Computed values

Within PBE, the gallium aluminum antimonide GaAl2Sb3 in P3m1 is found to have a theoretical band gap of 0.55 eV.
A (110)-oriented surface of ordered PbSe0.8Te0.2 in C2/m (8.2-Å-thick slab) was studied in HSE06@PBE, where its theoretical band gap equals 1.36 eV.
A (100)-oriented surface of TaSiAs in P4/nmm (5.2-Å-thick slab) was studied in rVV10, where its theoretical band gap equals 0.00 eV.
The (110) surface of zinc-blende AlP in F-43m (17.4 Å film) was studied in HSE06, where its theoretical band gap equals 1.89 eV. In the lab, bulk AlP (F-43m) shows a band gap of 2.43 eV.
A (11-20) film of AlN (about 8 Å thick, with Sc for the outermost Al) was studied in vdW-DF-cx, where its theoretical band gap equals 2.30 eV.
the copper silver oxide CuAg3O2 in R-3m was studied in HSE06, where its theoretical band gap equals 1.25 eV.
A (11-20)-oriented surface of AlBN2 in P3m1 (5.7-Å-thick slab) was studied in HSE06@PBE, where its theoretical band gap equals 3.56 eV.
Within HSE06@PBE, a (11-20)-oriented surface of gallium aluminum oxide GaAlO3 in R3c (9.8-Å-thick slab) is found to have a theoretical band gap of 3.97 eV. When GaAlO3 (alloy, R-3c) is measured, the band gap is 6.45 eV (film, XPS energy-loss onset).
Within GW (G0W0 from PBEsol), the scandium gallium oxide ScGaO3 in R3c is found to have a theoretical band gap of 5.65 eV.
Within PBE+rVV10L, the tantalum titanium nitride TaTiN2 in P4/mmm is found to have a theoretical band gap of 0.00 eV.
Within PBE0@PBE, InGaO3 in R32 is found to have a theoretical band gap of 3.62 eV. When InGaO3 (β-Ga2O3 type, C2/m) is measured, the band gap is 3.3 eV (approximate).
TiSiO4 in F-43m was studied in PBEsol+U, where its theoretical band gap equals 4.17 eV.
Within PBEsol, a (100)-oriented surface of BaFe2PAs in I4mm (5.8-Å-thick slab) (remark: doubtful) is found to have a theoretical band gap of 0.00 eV.
Within HSE06, a (100)-oriented surface of lithium beryllium arsenide LiBeAs in P4/nmm (3.7-Å-thick slab) is found to have a theoretical band gap of 2.07 eV.
Within optB88-vdW, RhGe in Pnma is found to have a theoretical band gap of 0.00 eV. Experiment gives it a band gap of 0 eV (a metal, no gap).
ordered Mg0.5Zn0.5Se in P3m1 was studied in PBE, where its theoretical band gap equals 1.63 eV.
A (001)-oriented surface of scheelite-type NaO4I (5.7-Å-thick slab) was studied in LDA, where its theoretical band gap equals 2.27 eV.
Within PBE, a (110)-oriented surface of intermetallic RhPtAl2 in P4/mmm (8.8-Å-thick slab) is found to have a theoretical band gap of 0.00 eV.
ordered W0.5Mo0.5Se0.5Te1.5 in Pm was studied in LDA, where its theoretical band gap equals 0.75 eV.
Within PBE, SiO2 in Fd-3m is found to have a theoretical band gap of 5.43 eV. When SiO2 (P3221) is measured, the optical gap is 9.65 eV (low-loss EELS onset).
Within r2SCAN, a (110)-oriented surface of gamma-TiAl (8.0-Å-thick slab) is found to have a theoretical band gap of 0.00 eV. Measurements on bulk TiAl (phase not stated) find a band gap of 0 eV (metallic, no gap).
A (100)-oriented surface of NaAg2SbS4 in I-42m (12.1-Å-thick slab) was studied in HSE06@PBE, where its theoretical band gap equals 2.03 eV.
Within PBEsol, a (100)-oriented surface of LaCuOS in P4/nmm (7.9-Å-thick slab) is found to have a theoretical band gap of 1.59 eV. Measurements on bulk LaCuOS (tetragonal, P4/nmm) find a band gap of 3.14 eV (direct).
Within PBEsol, ordered Sn0.125Ge0.25Si0.625 in Amm2 (remark: doubtful: the gap is so narrow that the bands may be crossed or inverted) is found to have a theoretical band gap of 0.06 eV.